Calculated properties

Task: estimate the r2SCAN+rVV10 result for NaBiTc2O6 [R3].
Answer: maximum magnetic moment on an individual atom 1.54 μ_B, magnetisation μ0M 0.00 T and energy by which FM order is favored over the best competing order -218 meV per magnetic atom

Task: estimate the DFT (r2SCAN) result for CsAgSiAs2 [Cmme, No. 67].
Answer: bulk modulus K 21 GPa

Task: estimate the DFT (PBE) result for ScAg2Al [Fm-3m].
Answer: density 6.62 g cm⁻³, energy above the convex hull of competing phases -18 meV/atom, atomization energy per atom 3.49 eV atom⁻¹ and electronic DOS g(EF) 0.41 per eV per atom

Task: estimate the DFT (PBE) result for Gd3Si5B [P-62m, No. 189].
Answer: total magnetic moment per atom 0.00 μ_B/atom

Task: estimate the r2SCAN+U result for VTcF7 [P4/m, No. 83].
Answer: maximum magnetic moment on an individual atom 1.51 μ_B, magnetisation μ0M 0.00 T and energy by which FM order is favored over the best competing order -38.4 meV per magnetic atom

Task: estimate the DFT (r2SCAN) result for MgHf3Os2Cu [I4mm, No. 107].
Answer: V/N 17.9 Å³ per atom

Task: estimate the r2SCAN+U result for Cr2O3F [Pmn21, No. 31].
Answer: V/N 10.0 Å³ per atom

Task: estimate the DFT (r2SCAN) result for B33 nitinol.
Answer: density 6.54 g cm⁻³, energy above the convex hull of competing phases -34 meV/atom, atomization energy per atom 5.07 eV atom⁻¹ and electronic DOS g(EF) 0.38 per eV per atom
In experiments on TiNi (austenite, Pm-3m), the density is 6.45 g/cm³.

Task: estimate the r2SCAN+rVV10 result for NaYCu2O4 [Cmmm].
Answer: bulk modulus K 124 GPa

Q: What does DFT (r2SCAN) give for Cs3AcV2O8 [P-3m1]?
A: The optical dielectric constant calculated with r2SCAN is 3.19.

Task: estimate the DFT (r2SCAN) result for Na3MnSe4 [I-43m, No. 217].
Answer: V/N 24.2 Å³ per atom

Q: What does PBE0 give for Ru2O5 [C2/c, No. 15]?
A: The computed VBM–CBM gap is 1.81 eV.

Task: estimate the hybrid DFT (HSE06) result for Li5OCl3 [P63/mcm, No. 193].
Answer: computed direct band gap 5.46 eV

Q: What does r2SCAN+D4 give for H2SiO [P21/m, No. 11]?
A: The formation energy from the elements is -1.07 eV atom⁻¹.

Task: estimate the evGW0 from r2SCAN result for reidite (zirconium silicate).
Answer: minimum direct band gap (evGW0) 7.13 eV

Task: estimate the r2SCAN+rVV10 result for Pb2GaCl7 [P31m, No. 157].
Answer: V/N 29.9 Å³ per atom

Task: estimate the DFT (r2SCAN) result for Ca4U2O9 [C2/c, No. 15].
Answer: V/N 14.7 Å³ per atom

Task: estimate the DFT (r2SCAN) result for BAsO3 [R3, No. 146].
Answer: V/N 27.9 Å³ per atom

Q: What does DFT (PBE) give for K4BaAs2 [P-4m2]?
A: The V/N is 35.9 Å³ per atom.

Task: estimate the DFT (r2SCAN) result for LaPtCu [P63/mmc, No. 194].
Answer: V/N 21.5 Å³ per atom

Q: What does DFT (r2SCAN) give for PbCuScS3 [Cmcm, No. 63]?
A: The V/N is 20.0 Å³ per atom.

Task: estimate the hybrid DFT (HSE06) result for Ba3AlS4I [Ima2, No. 46].
Answer: computed direct band gap 3.42 eV

Q: What does DFT (PBE) give for Li2B2O5 [Cmcm]?
A: The formation energy from the elements is -1.98 eV atom⁻¹.

Q: What does r2SCAN+rVV10 give for KC4Bi2 [P21/m, No. 11]?
A: The total magnetic moment per atom is 0.00 μ_B/atom.

Task: estimate the DFT (PBE) result for Cr3Rh3SiP2 [P-62m].
Answer: total magnetic moment per atom 0.00 μ_B/atom

Q: What does DFT (r2SCAN) give for Li5GdAg4 [C2/m, No. 12]?
A: The V/N is 18.1 Å³ per atom.

Q: What does r2SCAN+U give for honeycomb layered Na3Co2SbO6 (remark: the magnetic order is undecided)?
A: The maximum magnetic moment on an individual atom is 2.62 μ_B, the magnetisation μ0M is 0.53 T and the energy by which FM order is favored over the best competing order is 0.0 meV per magnetic atom.
Experiment gives it an ordered moment of 1.79 μB (for Co, 1.5 K, neutron powder diffraction).

Q: What does r2SCAN+rVV10 give for RaSr2Bi2 [Pnma, No. 62]?
A: The density is 6.38 g cm⁻³, the energy above the convex hull of competing phases is 18 meV/atom and the atomization energy per atom is 3.21 eV atom⁻¹.

Q: What does hybrid DFT (HSE06) give for Cu4TiO4 [Immm, No. 71]?
A: The V/N is 12.2 Å³ per atom.

Q: What does DFT (r2SCAN) give for SrBe2Ge2O7 [Pmn21, No. 31]?
A: The formation energy from the elements is -2.50 eV atom⁻¹.

Q: What does r2SCAN+rVV10 give for Mn2NiN [I4/mmm, No. 139]?
A: The density is 6.95 g cm⁻³, the energy above the convex hull of competing phases is 332 meV/atom, the atomization energy per atom is 4.31 eV atom⁻¹ and the electronic DOS g(EF) is 0.34 per eV per atom.

Task: estimate the DFT (r2SCAN) result for Mg3B2N4 [P-3m1].
Answer: total magnetic moment per atom 0.00 μ_B/atom